Computed values

Within rSCAN, the (11-20) surface of AlB2 (P6/mmm) (7.5 Å film) is found to have a density of states within about 0.2 eV of the Fermi level of 0.158 states/eV per atom.
LiZrTa (101̄0) (P6₃/mmc, no. 194) (16.5 Å thick) was studied in optB88-vdW, where its density of states within about 0.2 eV of the Fermi level equals 0.958 states/eV per atom.
Within WC, Hf₂ZrCN₂ (010) (Imm2, no. 44) (4.6 Å thick) is found to have a density of states within about 0.2 eV of the Fermi level of 0.381 states/eV per atom.
Within DFT (PBEsol), LaMnAs (100) (P4/nmm, no. 129) (4.0 Å thick) (remark: doubtful) is found to have a density of states within about 0.2 eV of the Fermi level of 0.381 states/eV per atom and a spin polarisation near the Fermi level of 4.28 %.
A two-dimensional structure of VSSe (P3m1, no. 156) (1 layer thick) was studied in PBE+D3(BJ) (remark: doubtful), where its density of states within about 0.2 eV of the Fermi level equals 0.881 states/eV per atom.
Within DFT (PBE), a (010)-oriented film of ordered Hf₀.₅Zr₀.₅Si (film thickness ~11 Å, plane indexed on the ordered lattice) is found to have a density of states within about 0.2 eV of the Fermi level of 0.667 states/eV per atom.
NiAl5 (C2/m) was studied in DFT-LDA, where its density of states within about 0.2 eV of the Fermi level equals 0.362 states/eV per atom.
Within DFT (PBEsol), LaRhSi₃ (100) (I4mm, no. 107) (6.4 Å thick) is found to have a density of states within about 0.2 eV of the Fermi level of 0.419 states/eV per atom.
Co2ZnGe (Fm-3m) was studied in LDA (VWN), where its density of states within about 0.2 eV of the Fermi level equals 0.671 states/eV per atom and its mean Fermi velocity equals 2.611 10⁵ m/s.
Within r2SCAN meta-GGA, δ-TiH₂ (Fm3̄m, no. 225) is found to have a density of states within about 0.2 eV of the Fermi level of 0.556 states/eV per atom and a mean Fermi velocity of 1.972 10⁵ m/s.
Within DFT (PBE), fcc Ru (001) (16.9 Å thick) is found to have a density of states within about 0.2 eV of the Fermi level of 1.283 states/eV per atom.
hcp Y (101̄0) (P6₃/mmc, no. 194) (15.6 Å thick) was studied in DFT-LDA, where its density of states within about 0.2 eV of the Fermi level equals 1.940 states/eV per atom.
Within DFT-LDA, ordered W₀.₅Mo₀.₅N (112̄0) (P3m1, no. 156) (5.6 Å thick) is found to have a density of states within about 0.2 eV of the Fermi level of 0.562 states/eV per atom.
Within r2SCAN meta-GGA, TiTa₂W₃ (100) (P2/m, no. 10) (11.2 Å thick) is found to have a density of states within about 0.2 eV of the Fermi level of 1.112 states/eV per atom.
The (110) surface of potarite (PdHg) (P4/mmm) (6.3 Å film) was studied in DFT (PBE), where its density of states within about 0.2 eV of the Fermi level equals 0.260 states/eV per atom.
Within DFT (PBE), GeSi₃C (Cm, no. 8) is found to have a density of states within about 0.2 eV of the Fermi level of 0.042 states/eV per atom.
MnAu₂ (001) (I4/mmm, no. 139) (13.0 Å thick) was studied in DFT-LDA, where its density of states within about 0.2 eV of the Fermi level equals 0.506 states/eV per atom, its spin polarisation near the Fermi level equals -41.15 % and its largest spin moment on one atom equals 3.788 μB.
ZrTi₂N₂O (110) (I4mm, no. 107) (8.7 Å thick) was studied in revPBE, where its density of states within about 0.2 eV of the Fermi level equals 0.491 states/eV per atom.
The (11-20) surface of Ba2N (R-3m) (3.9 Å film) was studied in r2SCAN meta-GGA, where its density of states within about 0.2 eV of the Fermi level equals 0.464 states/eV per atom.
The (110) surface of TaVC2 (P4/mmm) (4.3 Å film) was studied in DFT (PBEsol), where its density of states within about 0.2 eV of the Fermi level equals 0.478 states/eV per atom.
Hf₃CN₂ (110) (I4/mmm, no. 139) (4.6 Å thick) was studied in r2SCAN meta-GGA, where its density of states within about 0.2 eV of the Fermi level equals 0.440 states/eV per atom.
Experiment gives Fe3Ge (Pm-3m) an ordered moment of 2.2 μB (for Fe, magnetization and Mossbauer spectroscopy). Within revPBE, Fe3Ge (Pm-3m) is found to have a density of states within about 0.2 eV of the Fermi level of 0.685 states/eV per atom, a spin polarisation near the Fermi level of -58.99 % and a largest spin moment on one atom of 2.176 μB.
Within DFT (PBE), PdAu (112̄0) (R3̄m, no. 166) (7.0 Å thick) is found to have a density of states within about 0.2 eV of the Fermi level of 0.666 states/eV per atom.
PtSeTe (112̄0) (P3m1, no. 156) (7.8 Å thick) was studied in r2SCAN meta-GGA, where its density of states within about 0.2 eV of the Fermi level equals 0.619 states/eV per atom.
Within WC, TaWMo (010) (Amm2, no. 38) (4.5 Å thick) (remark: doubtful) is found to have a density of states within about 0.2 eV of the Fermi level of 1.226 states/eV per atom.
A two-dimensional structure of NbSSe (P3m1, no. 156) (number of layers: 2) was studied in PBE+D3(BJ), where its density of states within about 0.2 eV of the Fermi level equals 0.619 states/eV per atom.
hcp Ag (112̄0) (5.7 Å thick) was studied in SCC-DFTB (tight binding), where its density of states within about 0.2 eV of the Fermi level equals 0.296 states/eV per atom.
TaVN₂ (100) (Imm2, no. 44) (4.3 Å thick) was studied in DFT (PBE), where its density of states within about 0.2 eV of the Fermi level equals 1.121 states/eV per atom.
Within DFT (PBE), Zr₃MoN₄ (112̄0) (P6̄m2, no. 187) (6.2 Å thick) is found to have a density of states within about 0.2 eV of the Fermi level of 0.593 states/eV per atom.
Within DFT (PBEsol), SbVSe₄ (110) (Imma, no. 74) (10.3 Å thick) (remark: doubtful) is found to have a density of states within about 0.2 eV of the Fermi level of 0.340 states/eV per atom.
Ni₂AuAlSb₂ (R3m, no. 160) was studied in DFT-LDA, where its density of states within about 0.2 eV of the Fermi level equals 0.405 states/eV per atom.
LaAu (010) (Cmcm, no. 63) (17.0 Å thick) was studied in DFT (PBEsol), where its density of states within about 0.2 eV of the Fermi level equals 0.926 states/eV per atom.